Simulation summary

With HSE06@PBE, we obtain for an atomically thin sheet of SnW2S4Se2 (Cm, no. 8) (layer count 1) a calculated band gap of 0.98 eV. Calculations on Ga3NiIr2Ti3(10-10) surface (P-62m, no. 189) (6.1 Å thin film) with HSE06 yield a calculated band gap of 0.00 eV. With HSE06, we obtain for a (100)-oriented film of Cu7Ag (thickness ≈ 7 Å, Rh substituted for the outermost Ag) a calculated band gap of 0.00 eV. With HSE12s, we obtain for a (110)-oriented film of BiTaTi2 (thickness ≈ 12 Å, As substituted for the outermost Bi) a calculated band gap of 0.00 eV. With r²SCAN, we obtain for Cd2SPo(110) surface (I-42d, no. 122) (6.7 Å thin film) a calculated band gap of 1.57 eV. With GLLB-SC, we obtain for an atomically thin sheet of SnHf2S4Se2 (Cm, no. 8) (2-layer) a calculated band gap of 1.50 eV. With SOGGA, we obtain for SnInI3(110) surface (C2/m, no. 12) (4.3 Å thin film) a calculated band gap of 2.45 eV. With HSE06, we obtain for ZrAuGa (F-43m) a calculated band gap of 0.91 eV. Calculations on the (11-20) surface of CaAuAs (P63mc) (4.4 Å film) with HISS yield a calculated band gap of 1.18 eV. With PBEsol, we obtain for Cu4Ni4Pd(001) surface (I4/mmm, no. 139) (3.5 Å thin film) a calculated band gap of 0.00 eV. With HSE06, we obtain for Ca2RaAs2(10-11) surface (P-3m1, no. 164) (11.2 Å thin film) a calculated band gap of 1.84 eV. With HISS, we obtain for VCsSe3(110) surface (C2221, no. 20) (19.4 Å thin film) a calculated band gap of 0.00 eV. With HSE06, we obtain for Au3Yb(001) surface (Pmmn, no. 59) (15.6 Å thin film) a calculated band gap of 0.00 eV. With r²SCAN+SOC, we obtain for Sn6CuAu3Pd2(10-10) surface (P-3m1, no. 164) (10.9 Å thin film) a calculated band gap of 0.00 eV. Calculations on TaVCSe2 (P3m1, no. 156) with r²SCAN+rVV10 yield a calculated band gap of 0.00 eV. With LDA, we obtain for ordered Zr0.5Ti0.5O2 (I-4m2, no. 119) a calculated band gap of 2.24 eV. In the lab, Zr0.5Ti0.5O2 (alloy, Pbcn) shows a band gap of 3.65 eV (diffuse reflectance at room temperature). Calculations on Ni3Te2Se4 (C2/m, no. 12) with HSE06 yield a calculated band gap of 0.00 eV. Calculations on a (100)-oriented film of Al2Ag4La (ca. 10 Å thick, in the ordered crystal's own setting, outermost Ag sites occupied by Cu) with HSE06 yield a calculated band gap of 0.00 eV. With HSEsol, we obtain for Pd5S2 (C2/c, no. 15) a calculated band gap of 0.00 eV. With TM, we obtain for Cu3Pt(0001) surface (P63/mmc, no. 194) (8.4 Å thin film) a calculated band gap of 0.00 eV. In experiments on bulk Cu3Pt (disordered fcc (A1), Fm-3m), the band gap is 0 eV (metallic, no gap). Calculations on CrTl2NaCl6(10-10) surface (P-3m1, no. 164) (17.9 Å thin film) with r²SCAN yield a calculated band gap of 2.49 eV. Calculations on In3Zr5(110) surface (Fmmm, no. 69) (12.7 Å thin film) with PBEsol yield a calculated band gap of 0.00 eV. Calculations on Al6Fe5Mn(010) surface (Cmmm, no. 65) (6.1 Å thin film) with HSEsol yield a calculated band gap of 0.00 eV. Calculations on the (001) surface of Ba2MoO4 (I4/mmm) (13.5 Å film) with HSE06 yield a calculated band gap of 0.00 eV. With HISS, we obtain for HfSeTe(110) surface (F-43m, no. 216) (11.0 Å thin film) a calculated band gap of 0.80 eV. With HSE06, we obtain for TiNb2Ru3 (P4/mmm) a calculated band gap of 0.00 eV. Calculations on lithium niobate-type ZnGeO3 with SCAN+rVV10 yield a calculated band gap of 2.33 eV. Calculations on Zn3MgSeTe3 (Cm, no. 8) with r²SCAN yield a calculated band gap of 1.52 eV. Calculations on Ga2Ni4Sr (I4/mcm, no. 140) with r²SCAN+rVV10 yield a calculated band gap of 0.00 eV. Calculations on MnCoCaGe2(100) surface (I-4m2, no. 119) (3.9 Å thin film) with HSEsol yield a calculated band gap of 0.00 eV. Calculations on HgCd2Te3 (Pmn21, no. 31) with HISS yield a calculated band gap of 1.16 eV. Calculations on AgAl4InSe8 (P-42m) with rVV10 yield a calculated band gap of 0.74 eV.